Within rVV10, AuPS<sub>2</sub> (Cm) (+1.6% uniaxial strain along [001]) is found to have a computed lowest direct band-gap energy E<sub>dir</sub> of 0.469 eV.
Within OFR2, TaGe (Fdd2) is found to have a N(E) within ~0.4 eV of E<sub>F</sub> of 0.793 states/eV per atom.
SrTiN2 (P4/nmm) was studied in GGA-PBEsol, where its mean atomic volume equals 14.2 A^3/atom.
Cd<sub>2</sub>Al<sub>2</sub>O<sub>5</sub> (Ima2) (on the lattice of Ca2Al2O5) was studied in GGA-PBEsol, where its lowest q = 0 optical phonon frequency ν<sub>opt</sub> (minus sign if imaginary) equals -151.9 cm-1.
CuPtNiAl<sub>3</sub> (P4mm) was studied in DFT-LDA (remark: doubtful: it includes the strain energy of another functional's geometry), where its E<sub>f</sub> equals -0.62 eV per atom.
SrHfNbVO<sub>8</sub> (Cm) was studied in HLE17, where its hole effective mass (harmonic mean over directions) equals 2.918 mₑ.
Cd<sub>3</sub>Zn<sub>3</sub>S<sub>4</sub>Te<sub>2</sub> (P3m1) was studied in r²SCAN, where its hole effective mass (harmonic mean over directions) equals 0.304 mₑ.
Within HSE, A15 V<sub>3</sub>Ga (+1.5% biaxial strain in the (001) plane) is found to have a N(E) within ~0.2 eV of E<sub>F</sub> of 0.981 states/eV per atom, an E(ε) − E(0) of -4.045 meV atom⁻¹ and an average in-plane stress (tensile positive) of 0.206 GPa.
Within r²SCAN, BeCd<sub>4</sub>S<sub>4</sub>Se (R3m) is found to have a hole effective mass (harmonic mean over directions) of 0.443 mₑ.
CsNa2RhCl6 (R-3) was studied in GGA-PBEsol, where its mean atomic volume equals 30.2 A^3/atom.
Within DFT-LDA, Mg2Sc2Cu (I4/mmm) is found to have a N(E) within ~0.2 eV of E<sub>F</sub> of 0.940 states/eV per atom, an arithmetic mean of the Voigt and Reuss shear moduli of 29.23 GPa, an E<sub>VRH</sub> of 75.67 GPa, an elastic stiffness constant C<sub>11</sub> of 106.9 GPa, an elastic stiffness constant C<sub>12</sub> of 42.39 GPa and an elastic stiffness constant C<sub>13</sub> of 55.38 GPa.
Na2Mg2PAs (P4mm) was studied in HSE, where its computed lowest direct band-gap energy E<sub>dir</sub> equals 2.104 eV.
MnAl<sub>2</sub>Te<sub>4</sub> (I-42m) (+2.25% shear strain between [001] and [110]) was studied in r²SCAN, where its net spin moment equals 0.00 μB/atom.
Within RS-DDH, ordered AlAs<sub>0.25</sub>Sb<sub>0.75</sub> (P-4m2) (+2% uniaxial strain along [100], other dimensions held) is found to have a computed lowest direct band-gap energy E<sub>dir</sub> of 1.278 eV.
Within GGA-PBEsol, ordered Ga<sub>0.75</sub>Al<sub>0.25</sub>P<sub>0.25</sub>Sb<sub>0.75</sub> (Cm) is found to have an E<sub>f</sub> of -0.16 eV per atom.
Within r²SCAN, HfSiO<sub>4</sub> (P-42<sub>1</sub>m) is found to have a mean atomic volume of 10.1 A^3/atom. Experimentally, HfSiO4 (I41/amd) has a volume of 10.73 Å³/atom (diffraction).
Within SevenNet-0 (machine-learned potential), Sc<sub>2</sub>Rh<sub>4</sub>Cu<sub>2</sub>B (I4/mmm) is found to have an E<sub>f</sub> of -0.72 eV per atom.
Within rev-vdW-DF2, GeP (R3m) is found to have a computed band gap of 0.00 eV. In the lab, GeP (C2/m) shows a band gap of 0.9 eV.
Within PET-MAD-S 1.6 (machine-learned potential), YHfRuAg (P4mm) (remark: without LO-TO splitting) is found to have a highest optical phonon frequency at Γ of 187 cm-1.
Within r²SCAN, ordered W<sub>1.5</sub>Mo<sub>0.5</sub>Ru (P4/mmm) is found to have a N(E) within ~0.2 eV of E<sub>F</sub> of 1.109 states/eV per atom, a direction-averaged Drude plasma frequency of 5.418 eV, an unscreened plasma energy in the basal plane of 5.318 eV, an ω<sub>p</sub> ∥ c of 5.612 eV, an orientation-averaged ρλ product of 7.255 10⁻¹⁶ Ω m² and an in-plane ρ<sub>0</sub> × λ (⊥ c) of 7.003 10⁻¹⁶ Ω m².
Within r²SCAN, K<sub>3</sub>BiTe<sub>4</sub> (I-43m) is found to have a mean atomic volume of 39.3 A^3/atom.
LaY<sub>3</sub>O<sub>4</sub>Br<sub>2</sub>I<sub>2</sub> (I4mm) was studied in rVV10, where its E<sub>f</sub> equals -3.12 eV per atom.
NiZnGa (Pmmm) was studied in AM05 (remark: doubtful: it includes the strain energy of another functional's geometry), where its E<sub>f</sub> equals -0.28 eV per atom.
Within r²SCAN, In<sub>6</sub>N<sub>3</sub>PAs<sub>2</sub> (P31m) (at 8 GPa) (remark: without LO-TO splitting) is found to have a highest optical phonon frequency at Γ of 540 cm-1.